Calculated properties

Within HSE06, mercury gold selenide (HgAu2Se2) (C2/m, monoclinic) is found to have a computed energy band gap of 1.91 eV.
The (0001) facet of bismuth selenide (Bi2Se) (P-3m1, trigonal) was studied in r2SCAN+rVV10, where its work function φ equals 4.53 eV.
Within r²SCAN, the (1 0 2) facet of Ta2Mo intermetallic (I4/mmm, tetragonal) is found to have a work function φ of 4.34 eV.
N4O2S4 (P2_1/c, monoclinic) was studied in HSE06, where its computed min. direct gap equals 2.45 eV.
lanthanum manganese iron silicide (La2Mn3FeSi4) (P-4m2, tetragonal) was studied in r²SCAN, where its net spin moment equals 0.27 μB per atom.
Ga(NO2)(NO3)4 (I-4) was studied in HSE06+D3 (remark: relaxed again to a volume 9% larger than its try's), where its HSE06-calculated position of the strongest infrared absorption line equals 1664 1/cm, its band strength A of the most intense infrared absorption with the HSE06 hybrid functional equals 2847 km/mol per formula unit, its volume-normalised total infrared band strength at the HSE06 level equals 31.74 km/mol per Å³, its HSE06 intensity of the strongest IR band as a share of the total IR intensity equals 34 % and its maximum phonon frequency ω_max at Γ (HSE06, no NAC) equals 2520 1/cm.
The (0 0 1) facet of tantalum telluride (Ta3Te2) (I4/mmm, tetragonal) was studied in LDA, where its work function φ equals 3.91 eV.
dihafnium nitride (Pnnm, orthorhombic) was studied in r²SCAN, where its K0 equals 199 GPa.
Within RPBE, the (100) surface of Ti3AlN (Pm-3m) is found to have a DFT (RPBE) adsorption energy for Cl* of -2.081 eV.
CCo2La32Ni22Rh8 (Fmm2, orthorhombic) (no spin) was studied in r²SCAN, where its V/N equals 22.7 Å³/atom.
Within r2SCAN+rVV10, Pt3Bi4S2 (P31m) is found to have a net spin moment of 0.00 μB per atom.
The (0 0 1) facet of barium hexafluoroarsenate (P-4m2, tetragonal) was studied in HSE06, as a correction to r2SCAN+rVV10, where its ionisation potential at the HSE06 level equals 12.24 eV and its hybrid-functional (HSE06) electron affinity at the most stable facet equals 3.95 eV.
BCu2GaO4 (I-4, tetragonal) was studied in r²SCAN, where its ΔHf equals -1.49 eV per atom.
O64Si31Sn (C2, monoclinic) was studied in r²SCAN, where its net spin moment equals 0.00 μB per atom.
Within r²SCAN, the (11-20) surface of CaLaAl (P63/mmc) is found to have a work function φ of 3.16 eV.
Within PBEsol, the (1 1 1) facet of HfZn2Al intermetallic (P4/mmm, tetragonal) is found to have a surface energy of 1.95 J m⁻².
An Al interstitial defect in TlI-type tin monosulfide was studied in the study of a defect (r2SCAN+rVV10, against HSE06's band edges), where its defect formation enthalpy at mid-gap EF under the growth conditions most favourable to the defect equals 2.11 eV and its ΔEf of the interstitial (EF at mid-gap, μ of the pure element) equals 0.39 eV.
indium fluoride (R-3c, rhombohedral) (no spin) was studied in r²SCAN, where its V/N equals 14.8 Å³/atom. As measured, InF3 (R-3c) has a volume of 15.19 Å³/atom (diffraction).
Within r²SCAN, Ti6C3N2H (C2/m, monoclinic) is found to have a ΔHf of -1.32 eV per atom.
Within r²SCAN, the (001) surface of Y3AsTe3 (P21/m) is found to have a non-dissociative H2O adsorption energy with the r2SCAN functional of -0.94 eV.
Within r²SCAN, the (2 1 0) facet of hafnium niobium nitride (HfNbN2) (P4/mmm, tetragonal) is found to have a work function φ of 2.80 eV.
Within r²SCAN, barium palladium phosphide (Ba3Pd4P4) (Pmmm, orthorhombic) is found to have a K0 of 84 GPa.
BaCuSiTe3 (Pc, monoclinic) (start: r²SCAN) was studied in GW (G0W0 from r2SCAN), where its computed energy band gap equals 2.20 eV. When BaCuSiTe3 (monoclinic) is measured, the band gap is 1.65 eV.
The (3 1 -1) facet of barium copper hafnium selenide (Ba2Cu2HfSe5) (C2/m, monoclinic) was studied in r2SCAN+rVV10, where its surface energy equals 0.46 J m⁻².